First-principles data

Compound & Space group & System & experiment & Theory & Remark & Result \\
\hline
Au3Sn4 & C2/m, #12 & - & - & DFT-PBEsol & - & lattice constant a 7.835 Å; lattice constant b 4.529 Å; lattice constant c 9.654 Å; density 10.74 g/cm³; mean distance to the nearest neighbour 2.797 Å; β of the conventional cell 105.8 ° \\
TiNiGe & - & (110) slab, ~8 Å thick, indexed on the ordered crystal's axes & - & DFT-PBEsol & - & lattice constant a 3.954 Å; lattice constant b 5.592 Å; mean distance to the nearest neighbour 2.356 Å; height between the outermost atoms 5.879 Å \\
TaNi2Al5 & I4/mmm, #139 & W_Ta defect, site fraction 1/5 & - & DFT (r2SCAN) & - & lattice constant a 3.935 Å; lattice constant c 14.12 Å; mean distance from the doped site to its 12 nearest neighbours 2.815 Å; change in volume per atom -0.501 % \\
Ca3ZnO & R-3m, #166 & F_O defect, site fraction 1/7 & - & DFT (r2SCAN) & - & lattice constant a 6.817 Å; lattice constant c 8.351 Å; mean distance from the doped site to its 6 nearest neighbours 2.507 Å; change in volume per atom 1.089 % \\
CuSi2P3 & Cc & Ge substituting for P (site 3 of 3), 1 in 18 & - & DFT (r2SCAN) & - & lattice constant a 6.404 Å; lattice constant b 11.16 Å; lattice constant c 6.413 Å; mean distance from the doped site to its 4 nearest neighbours 2.346 Å; change in volume per atom 0.922 % \\
PtNiAgAl3 & P3m1, #156 & - & - & DFT (r2SCAN) & - & lattice constant a 2.882 Å; lattice constant c 12.14 Å \\
trigonal Se & - & Mg_Se defect, dopant: Mg, 1.85% & - & r²SCAN+rVV10 & - & lattice constant a 4.259 Å; lattice constant c 5.037 Å; mean distance from the doped site to its 2 nearest neighbours 2.597 Å; change in volume per atom -1.099 % \\
tau-MnAl & P4/mmm & Cd substituting for Al, 1 in 16 & - & DFT (r2SCAN) & - & lattice constant a 2.725 Å; lattice constant c 3.711 Å; mean distance from the doped site to its 12 nearest neighbours 2.739 Å \\
CrPd5Te & P4/mmm, #123 & P_Te defect, site fraction 1/4 & - & DFT (r2SCAN) & not the ground state & lattice constant a 3.991 Å; lattice constant c 7.201 Å; mean distance from the doped site to its 8 nearest neighbours 2.481 Å; change in volume per atom -2.677 % \\
wolframite-type NiMoO4 & - & Se_Ni defect, site fraction 1/4 & - & DFT (r2SCAN) & not the ground state & lattice constant a 4.573 Å; lattice constant b 5.754 Å; lattice constant c 4.977 Å; mean distance from the doped site to its 6 nearest neighbours 2.123 Å; change in volume per atom 4.060 % \\
Ta2GaC MAX phase & P6_3/mmc, #194 & S_C defect, site fraction 1/8 & - & DFT (r2SCAN) & - & lattice constant a 3.144 Å; lattice constant c 13.55 Å; mean distance from the doped site to its 6 nearest neighbours 2.333 Å; change in volume per atom 2.329 % \\
Fr2NaTlCl6 & Fm-3m & - & - & hybrid DFT (HSE06) & - & lattice constant a 10.84 Å \\
cubic HfV2O7 & Pa-3, #205 & As_O defect (next to 2 V), site fraction 1/28 & - & DFT (r2SCAN) & - & lattice constant a 8.866 Å; mean distance from the doped site to its 2 nearest neighbours 2.288 Å; change in volume per atom -0.258 % \\
CeS2 & P4/nmm, #129 & - & a = 4.09 Å (tetragonal (pseudocubic)); CeS2 (cubic): density = 5.07 g/cm³ & DFT (r2SCAN) & - & lattice constant a 4.136 Å; lattice constant c 7.473 Å; density 5.305 g/cm³; mean distance to the nearest neighbour 2.818 Å; shortest distance between two atoms 2.810 Å \\
rutile PbO2 & - & - & a = 4.956, c = 3.387 Å (β, rutile type) & DFT (r2SCAN) & - & lattice constant a 4.993 Å; lattice constant c 3.413 Å \\
Hf5Te4 & I4/m, #87 & Na_Hf defect (12-fold site), site fraction 1/15 & - & DFT (r2SCAN) & - & lattice constant a 10.68 Å; lattice constant c 3.860 Å; mean distance from the doped site to its 12 nearest neighbours 3.125 Å; change in volume per atom 1.018 % \\
In5Ga2P2As5 & Cm & Cd substituting for In (site 1 of 5), 1 in 20 & - & DFT (r2SCAN) & - & lattice constant a 7.242 Å; lattice constant b 4.184 Å; lattice constant c 24.18 Å; mean distance from the doped site to its 4 nearest neighbours 2.571 Å; change in volume per atom -0.098 % \\
Ti2Sn & - & (10-10) slab, thickness: approx. 8 Å & - & DFT-PBEsol & - & lattice constant a 4.692 Å; lattice constant b 5.564 Å; mean distance to the nearest neighbour 2.699 Å; height between the outermost atoms 7.119 Å \\
GaAl3Sb4 & Amm2, #38 & - & - & DFT (r2SCAN) & - & lattice constant a 4.368 Å; lattice constant b 8.728 Å; lattice constant c 12.34 Å \\
MnPbTeO6 & P312, #149 & - & a = 5.101, c = 5.396 Å (300 K, neutron powder diffraction); MnPbTeO6 (kuranakhite): density = 6.7 g/cm³ (X-ray density) & hybrid DFT (HSE06) & not the ground state & lattice constant a 5.083 Å; lattice constant c 5.479 Å; density 6.580 g/cm³; mean distance to the nearest neighbour 1.974 Å; shortest distance between two atoms 1.897 Å \\
Nb2Ni3Si & P6_3/mmc, #194 & - & - & DFT (r2SCAN) & - & lattice constant a 4.825 Å; lattice constant c 7.642 Å; density 8.405 g/cm³; mean distance to the nearest neighbour 2.495 Å; shortest distance between two atoms 2.376 Å \\
Sn3Ge3Si2 & Pm, #6 & Sb_Sn defect (next to 1 Ge, 1 Si and 2 Sn), site fraction 1/12 & - & DFT (r2SCAN) & - & lattice constant a 7.330 Å; lattice constant b 4.210 Å; lattice constant c 14.02 Å; mean distance from the doped site to its 4 nearest neighbours 2.702 Å; change in volume per atom 0.444 % \\
Co2AgCu2Al5 & Cm & - & - & DFT (r2SCAN) & - & lattice constant a 12.09 Å; lattice constant b 4.020 Å; lattice constant c 6.663 Å \\
CaMg2Zn9 & C2/m, #12 & - & - & DFT (r2SCAN) & - & lattice constant a 9.065 Å; lattice constant b 5.235 Å; lattice constant c 8.861 Å; density 5.691 g/cm³; mean distance to the nearest neighbour 2.671 Å; β of the conventional cell 110.0 ° \\
Rh2O3(II) & - & S_O defect (site 1 of 2), site fraction 1/24 & - & DFT (r2SCAN) & - & lattice constant a 7.294 Å; lattice constant b 5.224 Å; lattice constant c 5.448 Å; mean distance from the doped site to its 4 nearest neighbours 2.141 Å; change in volume per atom 2.289 % \\
Pd3Al & Pm-3m, #221 & - & - & DFT (r2SCAN) & - & lattice constant a 3.875 Å; density 9.881 g/cm³; mean distance to the nearest neighbour 2.740 Å; mean distance from Pd to its 12 nearest neighbours 2.740 Å \\
AlGaN2 & P3m1 & Sn substituting for Ga, 1 in 9 & - & DFT (r2SCAN) & - & lattice constant a 3.167 Å; lattice constant c 5.161 Å; mean distance from the doped site to its 4 nearest neighbours 2.115 Å; change in volume per atom 2.721 % \\
In2Al4N3P3 & P3m1 & - & - & DFT (r2SCAN) & - & lattice constant a 3.631 Å; lattice constant c 17.79 Å \\
Mg4NiO5 & C2/m, #12 & - & - & DFT (r2SCAN) & - & lattice constant a 9.830 Å; lattice constant b 2.971 Å; lattice constant c 7.259 Å; density 4.244 g/cm³; mean distance to the nearest neighbour 2.086 Å; β of the conventional cell 119.4 ° \\
Sc2Ir3Rh3B4 & P2/m, #10 & Fe_Ir defect (site 1 of 2), site fraction 1/6 & - & DFT (r2SCAN) & - & lattice constant a 5.420 Å; lattice constant b 2.917 Å; lattice constant c 9.471 Å; mean distance from the doped site to its 4 nearest neighbours 2.053 Å; change in volume per atom -1.803 % \\
fergusonite LuTaO4 & C2/c, #15 & - & LuTaO4 (phase not stated): density = 9.75 g/cm³ & hybrid DFT (HSE06) & - & lattice constant a 6.922 Å; lattice constant b 10.87 Å; lattice constant c 5.029 Å; density 9.723 g/cm³; mean distance to the nearest neighbour 1.955 Å; β of the conventional cell 130.7 ° \\
MoSi2-type Ti2Pd & I4/mmm & V substituting for Ti, 25% V & - & DFT (r2SCAN) & - & lattice constant a 3.071 Å; lattice constant c 9.808 Å; mean distance from the doped site to its 14 nearest neighbours 2.897 Å; change in volume per atom -3.212 % \\